Calculations on Hg4SiGe3Te4 [P3m1] (-2.25% biaxial strain in the (0001) plane, other dimensions held) with LDA (remark: doubtful) yield an elastic strain energy of 8.810 meV per atom.
Calculations on orthorhombic LiNCO [Cmcm, #63] with HSE06+D3(BJ) (remark: without LO-TO splitting) yield a highest Γ-point phonon frequency of 2305 cm^-1.
Calculations on tetragonal Al2SrS4 [I422, #97] ((110) biaxial strain, ε = +0.8%) with r²SCAN yield a total (electronic + ionic) dielectric constant of 9.0.
Calculations on hexagonal Al5Ru [P-62m, #189] with HSE06 yield a density of states within about 0.2 eV of the Fermi energy of 0.314 states/eV per atom.
With RS-DDH, we obtain for wurtzite MgSe [P63mc] (+1% biaxial strain in the (0001) plane) a theoretical band gap E_g of 4.12 eV. Experimentally, unstrained MgSe (zinc blende, F-43m) has a band gap of 4.05 eV (300 K).
With optB88-vdW, we obtain for tetragonal Au2VNb [P4/mmm, #123] a mean atomic volume of 16.6 Å³/atom.
With LDA+U, we obtain for tetragonal VNbBr6 [I4/mmm, #139] a magnetic moment of 0.00 Bohr magnetons per atom.
Calculations on fergusonite LaNbO4 [C2/c] (-1% biaxial strain in the (010) plane) with r²SCAN yield an a of 7.326 angstrom, a cell length b of 11.66 angstrom, a lattice parameter c of 5.188 angstrom, a ρ_calc of 5.921 g/cm³, a mean nearest-neighbour (NN) spacing of 1.967 angstrom and a d_min(O–first shell) of 1.850 angstrom. Experiment gives LaNbO4 (monoclinic fergusonite, C2/c) a = 5.558, b = 11.529, c = 5.201 Å (300 K, I2/a setting, powder XRD, on the paper's own axes). Experiment gives unstrained LaNbO4 (monoclinic, C2/c) a density of 5.906 g/cm³ (powder, X-ray density, XRD unit cell).
Calculations on rhombohedral PtMo4 [R-3m, #166] with PBEsol yield a lowest Γ-point phonon frequency excluding acoustic modes (imaginary reported as negative) of 107.2 cm^-1, a phonon-limited basal-plane resistivity at 300 K of 34.49 μΩ·cm, a phonon-limited electrical resistivity ρ_c at 300 K of 23.37 μΩ·cm, a λ_e-ph of 0.616 and a conduction-electron mean free path at 300 K of 3.710 nm.
With rMS-RPBEl, we obtain for rhombohedral Si4GePd3 [R3, #146] a formation energy of -0.12 eV atom⁻¹.
Calculations on monoclinic Sr2SbSnBi [P2_1/m, #11] with PBEsol yield a K_0 of 29 GPa.
With r²SCAN, we obtain for orthorhombic ordered Al0.5Ga0.5Sb0.25As0.75 [Pmm2, #25] ((001) biaxial strain, ε = -0.75%) (remark: without LO-TO splitting) a highest Γ-point phonon frequency of 382 cm^-1.
Calculations on tetragonal Cu2ScSi2 [I4/mmm, #139] with LDA yield a density of states within about 0.2 eV of the Fermi energy of 0.225 states/eV per atom.
Calculations on CsCl-type GaRh with LDA yield a density of states within about 0.2 eV of the Fermi energy of 0.394 states/eV per atom and a mean magnitude of the group velocity on the Fermi surface of 4.720 10⁵ m/s.
With r²SCAN+D3(BJ), we obtain for tetragonal Cd4Cl3FAt4 [I-42m, #121] a mean atomic volume of 28.8 Å³/atom.
With PBEsol, we obtain for orthorhombic In5NP3As [Imm2, #44] (-3% uniaxial deformation along [100], cell otherwise fixed) a theoretical band gap E_g of 0.00 eV.